DFT results

crystal & symmetry & case & functional & result & measured \\
\hline
GaAl2P3 & P31m & Sn substituting for Ga, 1 in 6 & DFT-r2SCAN & a 6.728 Å; c 6.361 Å; ⟨d⟩ from the doped site to its 4 NNs 2.545 Å; relative variation of the volume per atom 1.493 % & - \\
Cd$_{5}$ZnS$_{3}$Se$_{3}$ & R3, #146 & Sb$_\text{Se}$ defect (site 3 of 3), 1 of 12 replaced & DFT-r2SCAN & a 7.240 Å; c 20.75 Å; ⟨d⟩ from the doped site to its 4 NNs 2.731 Å; relative variation of the volume per atom 0.821 % & - \\
LaYO3 & P-6m2 & - & DFT-r2SCAN & a 6.159 Å; c 3.149 Å & - \\
lithium thioantimonate(III) & R$\bar{3}$, #148 & - & DFT-r2SCAN & a 7.114 Å; c 20.02 Å & - \\
GdSnO & P4/nmm, #129 & Cl$_\text{O}$ defect, 1 of 8 replaced & DFT-PBEsol & a 4.005 Å; c 7.826 Å; ⟨d⟩ from the doped site to its 4 NNs 2.549 Å; relative variation of the volume per atom 3.292 % & - \\
α-copper(II) orthovanadate & P$\bar{1}$, #2 & Co$_\text{V}$ defect, 1 of 4 replaced & DFT-PBEsol & a 5.101 Å; lattice parameter b 5.267 Å; c 6.531 Å; ⟨d⟩ from the doped site to its 4 NNs 1.726 Å; relative variation of the volume per atom -1.086 % & - \\
Cd$_{6}$S$_{4}$SeTe & R3, #146 & In$_\text{Cd}$ defect (next to 3 S and 1 Se), 1 of 12 replaced & DFT-r2SCAN & a 7.441 Å; c 20.87 Å; ⟨d⟩ from the doped site to its 4 NNs 2.717 Å; relative variation of the volume per atom 1.403 % & - \\
Ba$_{2}$SrTaO$_{6}$ & P2$_{1}$/c, #14 & - & DFT-r2SCAN & a 6.158 Å; lattice parameter b 6.146 Å; c 10.57 Å & - \\
Nb2W2CN3 & P3m1 & Bi substituting for W (site 1 of 4), 25% Bi & DFT-r2SCAN & a 2.978 Å; c 23.77 Å; ⟨d⟩ from the doped site to its 6 NNs 2.727 Å; relative variation of the volume per atom 7.790 % & - \\
Co3Pt3Cu & R3m & - & DFT-r2SCAN & a 2.665 Å; c 45.44 Å & - \\
HfCrPt$_{6}$ & P4/mmm, #123 & Nb$_\text{Hf}$ defect, 1 of 4 replaced & DFT-PBEsol & a 3.929 Å; c 7.841 Å; ⟨d⟩ from the doped site to its 12 NNs 2.769 Å; relative variation of the volume per atom -0.299 % & - \\
ThCr2Si2-type BaRu$_{2}$As$_{2}$ & - & - & DFT-r2SCAN & a 4.164 Å; c 12.40 Å & a = 4.152, c = 12.25 Å (ThCr2Si2-type tetragonal, 300 K, powder XRD) \\
CsKSe & P4/nmm, #129 & - & DFT-r2SCAN & a 5.293 Å; c 8.578 Å; crystallographic density D$_{x}$ 3.468 g/cc; average distance from each atom to its closest neighbor 3.370 Å; mean bond length at the Se site for 9-fold coordination 3.592 Å & - \\
Fe$_{3}$Pt$_{4}$In & Pmmm, #47 & - & DFT-r2SCAN & a 3.798 Å; lattice parameter b 3.965 Å; c 7.874 Å; crystallographic density D$_{x}$ 14.88 g/cc; average distance from each atom to its closest neighbor 2.668 Å; mean bond length at the Fe site for 12-fold coordination 2.740 Å & - \\
YCu$_{4}$ & Fmmm, #69 & Sc$_\text{Y}$ defect, 1 of 6 replaced & DFT-r2SCAN & a 4.461 Å; lattice parameter b 8.189 Å; c 8.213 Å; ⟨d⟩ from the doped site to its 16 NNs 2.923 Å; relative variation of the volume per atom -1.371 % & - \\
NiAs-type magnesium telluride & P6$_{3}$/mmc, #194 & Re$_\text{Mg}$ defect, 1 of 18 replaced & DFT-r2SCAN & a 4.204 Å; c 6.757 Å; ⟨d⟩ from the doped site to its 6 NNs 2.841 Å; relative variation of the volume per atom -1.529 % & - \\
TiSn3S8 & P3m1 & Sb substituting for S (site 7 of 8), 1 in 24 & r²SCAN+D3(BJ) & a 3.611 Å; c 23.93 Å; ⟨d⟩ from the doped site to its 3 NNs 2.891 Å; relative variation of the volume per atom 1.437 % & - \\
Tl$_{4}$ZrS$_{4}$ & C2/m, #12 & Zn$_\text{Tl}$ defect (4-fold site), 1 of 12 replaced & r²SCAN+rVV10 & a 14.04 Å; lattice parameter b 3.832 Å; c 10.36 Å; ⟨d⟩ from the doped site to its 4 NNs 2.478 Å; relative variation of the volume per atom -0.478 % & - \\
HfPtPd$_{2}$ & - & slab model of the (100) surface, approximately 10 Å in thickness, {110}-oriented with respect to the parent tetragonal axes & DFT-PBEsol & a 3.954 Å; lattice parameter b 8.038 Å; average distance from each atom to its closest neighbor 2.722 Å; thickness between the outermost atoms 7.857 Å & - \\
InSeO3F & P21/m, No. 11 & - & DFT-HSE06 & a 4.250 Å; lattice parameter b 6.765 Å; c 6.326 Å; crystallographic density D$_{x}$ 4.785 g/cc; average distance from each atom to its closest neighbor 1.830 Å; conventional unit cell angle β 95.65 ° & - \\
NiSbAs & Pmn2$_{1}$, #31 & - & DFT-r2SCAN & a 3.734 Å; lattice parameter b 4.936 Å; c 6.055 Å & - \\
alpha-dimagnesium tricarbide & - & Mo$_\text{Mg}$ defect, 1 of 16 replaced & DFT-r2SCAN & a 5.212 Å; lattice parameter b 6.452 Å; c 3.705 Å; ⟨d⟩ from the doped site to its 5 NNs 2.156 Å; relative variation of the volume per atom -0.544 % & - \\
Ru$_{2}$Co$_{3}$Cu$_{5}$ & P$\bar{6}$m2, #187 & - & DFT-PBEsol & a 2.563 Å; c 20.31 Å & - \\
SrNi$_{2}$Ga$_{2}$ & - & slab model of the (101) surface, roughly 12 angstroms thick, using the ordered phase's crystallographic axes & DFT-PBEsol & a 4.145 Å; lattice parameter b 11.08 Å; average distance from each atom to its closest neighbor 2.442 Å; thickness between the outermost atoms 10.46 Å & - \\